Simulation summary

* CoNiAl2 (space group P4/mmm): r2SCAN lowest optical phonon at the zone centre (negative if imaginary) 192.0 cm⁻¹
* Mo2SnPbO8 (space group P21): r2SCAN hole mass (harmonic mean over directions) 2.254 m_e, highest zone-centre vibration of the computed cell 935.5 cm⁻¹, energy of mixing from MoSnO4 and MoPbO4 in the P213 structure -1.335 meV/atom
* PtPd2 (space group P-3m1): LDA volume 14.3 Å³/atom
* LaEr2Al (space group P4/mmm): r2SCAN (remark: doubtful) density of states within about 0.2 eV of the Fermi level 1.577 states/eV per atom
* Na2Li2SSe (space group P4mm): r2SCAN mean electron mass 0.31 m_e
* Ga2Al2N3Sb (space group Amm2): PBEsol+D3(BJ) (remark: doubtful: it includes the strain energy of another functional's geometry) energy of formation -0.35 eV/atom
* CaO, uniaxial strain ∥ [110]: -1.6%: LDA volume 12.9 Å³/atom; vs lab value: unstrained CaO (Fm-3m): volume = 13.97 Å³/atom (293 K, diffraction)
* Re2CoZn (space group P4mm), lattice fixed to that of Mn2CoZn: r2SCAN mean distance to the nearest neighbour 2.535 Å, mean distance from the Re site to its first shell of neighbours 2.726 Å
* MnFe7N2 (space group I4/mmm): rev-vdW-DF2 (remark: not the ground state) calculated band gap 0.00 eV
* CdHg2Te2Se (space group Cmc21): PBEsol volume 32.3 Å³/atom
* LaPd2Al (space group R-3m): HISS elastic Debye temperature 246.8 K
* H3BOF4 (space group P-1), at 4.5 GPa: r2SCAN+D3(BJ) volume 7.6 Å³/atom; vs lab value: H3BOF4 (P-1) at ambient pressure: volume = 9.84 Å³/atom (diffraction)
* chalcopyrite CuGaTe2: MS1 volume 27.1 Å³/atom
* Ba2SrSO6 (space group Fm-3m), external pressure of 1.5 GPa: HSE06 calculated smallest direct gap 5.531 eV
* RuCu8 (space group I4/mmm), external pressure of 12 GPa: GFN1-xTB (tight binding) (remark: without LO-TO splitting) top optical phonon 194 cm-1
* WPt2SSe5 (space group P3m1): r2SCAN+rVV10 volume 21.2 Å³/atom
* CsRb3Te2 (space group P-4m2): PBEsol mean electron mass 0.30 m_e
* BeGaAlSe4 (space group I-4), -0.8% biaxial strain parallel to (001): B3LYP+SOC volume 23.4 Å³/atom
* TiWS2Te2 (space group P-6m2), +2% uniaxial strain along [11-20], other dimensions held: r2SCAN+rVV10 lowest optical phonon at the zone centre (negative if imaginary) 26.74 cm⁻¹
* V2Al (space group Cmcm), +1% biaxial strain in the (010) plane: r2SCAN longest distance from V to its first shell of neighbours 3.128 Å, strain normal to the (010) plane -1.321 %
* TaTi2Ru3 (space group P4/mmm): r2SCAN energy of formation -0.70 eV/atom
* MoO3-II (space group P21/m), uniaxial strain ∥ [001]: -0.75%: rVV10 volume 12.8 Å³/atom; vs lab value: unstrained MoO3 (Pnma): volume = 12.69 Å³/atom (diffraction)
* W2CrMo3 (space group Amm2): RPA@r2SCAN energy of formation 0.03 eV/atom
* ilmenite-type LiNbO3 (space group R-3), applied [1-100]–[11-20] shear of +3%: PET-OMat-S (machine-learned potential) lowest optical phonon at the zone centre (negative if imaginary) 158.4 cm⁻¹